Computed values

tetragonal Nb₃Pb₄BiTe₂ in P4/mmm, #123 / r2SCAN+rVV10 / V/N: 27 Å3/atom
hexagonal LiBeP in P6₃mc, #186 / HSE06+D3 / V/N: 11 Å3/atom; vs observed: LiBeP (P4/nmm): volume 13.15 Å³/atom (diffraction)
tetragonal FeNi₄ in I4/m, #87 / DFT-r2SCAN / V/N: 11 Å3/atom
tetragonal CdBe₃Se₄ in I4̄2m, #121 / DFT-HSE06 / V/N: 20 Å3/atom
scheelite-type RbTcO4 in I41/a / DFT-r2SCAN / V/N: 19 Å3/atom; vs observed: volume 18.70 Å³/atom (diffraction)
tetragonal Ra₂ZrSi₂O₈ in P4bm, #100 / DFT-r2SCAN / V/N: 16 Å3/atom
cubic VWTc₂ in Fm3̄m, #225 / DFT-r2SCAN / V/N: 14 Å3/atom
rhombohedral HfTi₅B₄N₄ in R3̄m, #166 / DFT-r2SCAN / V/N: 9 Å3/atom
orthorhombic Ca₂RhO₄ in Cmce, #64 / DFT-r2SCAN / V/N: 12 Å3/atom
GaSiAs in P41212 / r2SCANh / V/N: 22 Å3/atom
rhombohedral Sr₄Be₂Al₆O₃(BO₃)₈ in R32, #155 / PBE0 / V/N: 14 Å3/atom
monoclinic Cd₂In₆Sn₂AsP₉ in P2, #3 / r2SCAN+rVV10 / V/N: 26 Å3/atom
rhombohedral CuPN₂ in R3̄m, #166 / DFT-r2SCAN / V/N: 9 Å3/atom
MgSiO3 in Pbca / DFT-r2SCAN / V/N: 10 Å3/atom; vs observed: volume 10.41 Å³/atom (diffraction)
tetragonal Mg₅Te₄S in I4̄m2, #119 / r2SCAN+rVV10 / V/N: 31 Å3/atom
monoclinic RuN₂O₂F₄ in C2/m, #12 / optB86b-vdW / V/N: 13 Å3/atom
orthorhombic SO₂ in Aea2, #41 / optB86b-vdW / V/N: 18 Å3/atom; vs observed: volume 18.45 Å³/atom (143 K, diffraction)
alpha-AgGaO₂ / DFT-r2SCAN / V/N: 12 Å3/atom; vs observed: AgGaO2 (Pna21): volume 13.59 Å³/atom (293 K, diffraction)
Bi2MgO6 in P321 / DFT-r2SCAN / V/N: 13 Å3/atom
CdSn2TeO8 in C2/c / DFT-r2SCAN / V/N: 12 Å3/atom
cubic Ba₃LaTi₄O₁₂ in Im3̄m, #229 / DFT-r2SCAN / V/N: 13 Å3/atom
rhombohedral CaLa₃ZnAl₅Th₄Si₆O₁₀ in R3m, #160 / DFT-r2SCAN / V/N: 18 Å3/atom
triclinic Na₆Mg₃CrSi₂O₁₂ in P1, #1 / r2SCAN+U / V/N: 13 Å3/atom
CdSn12Te10S3 in R3 / DFT-r2SCAN / V/N: 31 Å3/atom
tetragonal GaAl₃As₄ in I4̄2m, #121 / DFT-r2SCAN / V/N: 23 Å3/atom
rhombohedral Pb₄HfSn₃O₁₂ in R3, #146 / r2SCAN+rVV10 / V/N: 16 Å3/atom
trigonal Tl₂SrSb₄Si₄O₂₀ in P3̄1m, #162 / rev-vdW-DF2 / V/N: 16 Å3/atom
BeGe4O9 in P21/m / DFT-HSE06 / V/N: 9 Å3/atom
monoclinic Cu₂NiTiO₄ in P2/c, #13 / r2SCAN+U / V/N: 11 Å3/atom
K2Co4AsTe3 in Amm2 / DFT-r2SCAN / V/N: 24 Å3/atom
rhombohedral ZnGa₂N₂ in R3̄m, #166 / DFT-r2SCAN / V/N: 12 Å3/atom
trigonal Pt₇Al₃O₆ in P3m1, #156 / DFT-r2SCAN / V/N: 12 Å3/atom